DFT results

We ran SCAN+rVV10 on the neutral V_Ca defect (site 2 of 2) in tetragonal Ca3Pd4Al4 (I-42m) (supercell of 33 atoms) and found that its DOS near E_F (about ±0.4 eV) is 0.460 states/eV per atom.

We ran HSE06 on tetragonal MgTi2Mo (P4/mmm) and found that its theoretical bandgap energy is 0.0 eV.

We ran HSE06 on the neutral V_Tl defect in tetragonal TlCuSe (P4/nmm) (supercell of 24 atoms) and found that its theoretical largest gap near E_F is 0.751 eV and its theoretical energy gap between occupied and unoccupied states is 0.000 eV. In experiments on TlCuSe (P4/nmm), the band gap is 0.56 eV (polycrystal, doped, Arrhenius fit of Hall carrier density).

When monoclinic Cs2HfCl4Br2 (C2/m) is calculated with PET-MAD-S 1.6 (machine-learned potential), the enthalpy of formation is -2.2 eV atom⁻¹.

We ran PET-OMAD-S (machine-learned potential) on tetragonal TiTa (P4/mmm) and found that its atomic volume is 17 A^3/atom.

We ran MS-B86bl on the Pb_As defect in tetragonal Pd7CuAs2 (I4/mmm) (1/6 substitution) and found that its DOS near E_F (about ±0.4 eV) is 0.504 states/eV per atom.

We ran HISS on an orthorhombic RbAu2PSe4(010) slab (I222) (4.0-Å-thick slab) (remark: doubtful: it includes the strain energy of another functional's geometry) and found that its surface energy per unit area is 0.1 J/m2.

When the neutral V_Cd defect (site 1 of 2) in rhombohedral Cd2Zn5S7 (R3m) (relative to the pure elements, supercell of 42 atoms) is calculated with PBEsol, the defect formation enthalpy ΔH_f is 3.4 eV.